{"formula": "Cd5SeTe4", "sg": "I4/mmm", "xc": "MACE-MPA-0 (machine-learned potential)", "softest optical mode frequency at q = 0 (negative if unstable) [1/cm]": -42.01}
{"formula": "YTaO4 (yttrium orthotantalate)", "sg": "#115", "xc": "r2SCAN", "softest optical mode frequency at q = 0 (negative if unstable) [1/cm]": -180.1}
{"formula": "indium aluminum germanide InAlGe", "sg": "#194", "xc": "PBEsol", "softest optical mode frequency at q = 0 (negative if unstable) [1/cm]": -97.63}
{"formula": "magnesium cadmium mercury telluride MgCdHg3Te5", "sg": "#44", "xc": "PET-OMat-S (machine-learned potential)", "softest optical mode frequency at q = 0 (negative if unstable) [1/cm]": 21.62}
{"formula": "omega-columbium", "sg": "#191", "xc": "PET-OMat-S (machine-learned potential)", "softest optical mode frequency at q = 0 (negative if unstable) [1/cm]": -171.1}
{"formula": "AuAg2 intermetallic", "sg": "#164", "xc": "PBEsol", "softest optical mode frequency at q = 0 (negative if unstable) [1/cm]": 57.91}
{"formula": "CuAlSSe", "sg": "#160", "xc": "PBE", "softest optical mode frequency at q = 0 (negative if unstable) [1/cm]": 54.81}
{"formula": "L11 NiCu", "case": "P = 3 GPa", "xc": "EAM (force field)", "softest optical mode frequency at q = 0 (negative if unstable) [1/cm]": 124.3}
{"formula": "cubic zinc telluride", "case": "biaxial ε_∥ = +2.4%, (001) plane", "xc": "Stillinger-Weber (force field)", "softest optical mode frequency at q = 0 (negative if unstable) [1/cm]": 271.8}
{"formula": "CuAuSn8 intermetallic", "sg": "#21", "xc": "MACE-MPA-0 (machine-learned potential)", "softest optical mode frequency at q = 0 (negative if unstable) [1/cm]": 19.41}
{"formula": "indium gallium antimonide InGaSb2", "sg": "#156", "xc": "PET-OMat-S (machine-learned potential)", "softest optical mode frequency at q = 0 (negative if unstable) [1/cm]": 32.06}
{"formula": "Co4GeSi3", "sg": "R3", "case": "at 1.5 GPa", "xc": "GFN1-xTB (tight binding)", "softest optical mode frequency at q = 0 (negative if unstable) [1/cm]": 145.0}
{"formula": "CdBe3SeTe3", "sg": "#25", "xc": "MACE-MPA-0 (machine-learned potential)", "softest optical mode frequency at q = 0 (negative if unstable) [1/cm]": 54.96}
{"formula": "WMoSe4", "case": "sheet, +0.75% uniaxial strain in its plane, at right angles to a shortest lattice vector", "xc": "GFN1-xTB (tight binding)", "softest optical mode frequency at q = 0 (negative if unstable) [1/cm]": 88.08}
{"formula": "wurtzite magnesium monoxide", "xc": "PBEsol", "softest optical mode frequency at q = 0 (negative if unstable) [1/cm]": 192.1, "mean electronic dielectric constant ε_∞": 3.010, "experiment": "MgO (NaCl type, Fm-3m): electronic permittivity 3"}
{"formula": "AsI3", "sg": "P-31m", "xc": "PBE+D3(BJ)", "softest optical mode frequency at q = 0 (negative if unstable) [1/cm]": 42.85, "mean electronic dielectric constant ε_∞": 8.509, "directionally averaged long-wavelength refractive index": 2.917, "experiment": "AsI3 (D0_5 type, R-3): refractive index 2.23 (single crystal, along c); AsI3 (R-3): electronic permittivity 4.8 (in the basal plane)"}
{"formula": "AlBNP", "sg": "P-6m2", "xc": "PBE+D3", "softest optical mode frequency at q = 0 (negative if unstable) [1/cm]": 50.13}
{"formula": "CoAuSn8 intermetallic", "sg": "#21", "xc": "MACE-MPA-0 (machine-learned potential)", "softest optical mode frequency at q = 0 (negative if unstable) [1/cm]": 39.75}
{"formula": "calcium gold arsenide Ca2AuAs", "sg": "#225", "case": "biaxial ε_∥ = -1.5%, (110) plane", "xc": "PBEsol", "softest optical mode frequency at q = 0 (negative if unstable) [1/cm]": 61.11}
{"formula": "CdZnTe2", "sg": "P3m1", "xc": "PBEsol+U", "softest optical mode frequency at q = 0 (negative if unstable) [1/cm]": 31.49}
{"formula": "cobalt iron nitride CoFeN2", "sg": "#115", "case": "biaxial ε_∥ = +0.8%, (001) plane", "xc": "PBE", "softest optical mode frequency at q = 0 (negative if unstable) [1/cm]": 142.0}
{"formula": "In5P4As", "sg": "#44", "xc": "GFN1-xTB (tight binding)", "softest optical mode frequency at q = 0 (negative if unstable) [1/cm]": 35.70}
{"formula": "PbCaHf2O6", "sg": "I-42m", "xc": "MACE-MPA-0 (machine-learned potential)", "softest optical mode frequency at q = 0 (negative if unstable) [1/cm]": -121.3}
{"formula": "Pb3VO5", "sg": "I4/mcm", "xc": "SevenNet-l3i5 (machine-learned potential)", "remark": "doubtful: it relaxed to a cell whose proportions differ from the given one's by over 8%", "softest optical mode frequency at q = 0 (negative if unstable) [1/cm]": -173.3}
{"formula": "α-aluminum trihydride", "case": "P = 1.5 GPa", "xc": "PBE", "softest optical mode frequency at q = 0 (negative if unstable) [1/cm]": 303.2}
{"formula": "TaNb5N6", "sg": "P-6", "xc": "MACE-MPA-0 (machine-learned potential)", "softest optical mode frequency at q = 0 (negative if unstable) [1/cm]": 103.1}
{"formula": "In2Sn intermetallic", "sg": "#225", "case": "using the Mg2Sn cell parameters", "xc": "PBEsol", "softest optical mode frequency at q = 0 (negative if unstable) [1/cm]": 116.1}
{"formula": "MgCd2SeTe2", "sg": "#156", "case": "uniaxial [1-100] strain of -0.8%", "xc": "PBEsol", "softest optical mode frequency at q = 0 (negative if unstable) [1/cm]": 27.11}
{"formula": "TiP-type zirconium monophosphide", "xc": "MACE-MPA-0 (machine-learned potential)", "softest optical mode frequency at q = 0 (negative if unstable) [1/cm]": 95.14}
{"formula": "ZrTiCo2Bi2 intermetallic", "sg": "#115", "case": "using the ZrTiCo2Sb2 cell parameters", "xc": "PBEsol", "softest optical mode frequency at q = 0 (negative if unstable) [1/cm]": 80.72}
{"formula": "MoSiC2", "sg": "#156", "xc": "r2SCAN", "softest optical mode frequency at q = 0 (negative if unstable) [1/cm]": 166.1}
{"formula": "lead zinc telluride PbZnTe2", "sg": "#115", "xc": "LDA", "softest optical mode frequency at q = 0 (negative if unstable) [1/cm]": 27.88}